Calculated properties

At the DFT-r2SCAN level, Os4Al4Ge3 in P-4c2 shows a bulk modulus of 201 GPa.
According to DFT-r2SCAN, the (01-12) surface of Rb3Mo2N5 in R-3c has an ionization energy of 3.35 eV.
At the Slack's formula on r2SCAN's elastic constants level, HfSiO4 in I41/amd shows a lattice thermal conductivity at 300 K by Slack's formula of 14.5 W/(m K). When it is measured, the thermal conductivity is 11 W/(m K) (polycrystal, 295 K).
According to r2SCAN+rVV10, cubic K2Ge2O3 in I213 has a volume of 17.9 Å³/atom.
At the r2SCAN+U level, monoclinic Ni9O14 in C2/m shows a bulk modulus of 90 GPa.
At the Boltzmann equation in r2SCAN level, triclinic CeHf7O16 in P-1 shows a mean width of the phonons, as a share of their frequency, at 300 K by the Boltzmann equation in r2SCAN of 1.91 %.
According to DFT-r2SCAN, tetragonal ScTaO4 (scandium tantalate) in I41/a has a net moment of 0.00 μB/atom.
At the phonons alone in r2SCAN, at 300 K level, orthorhombic ordered Ta0.5Nb0.5MoCN in Pmm2 shows a mean free path of electrons at 300 K of 18.8 nm.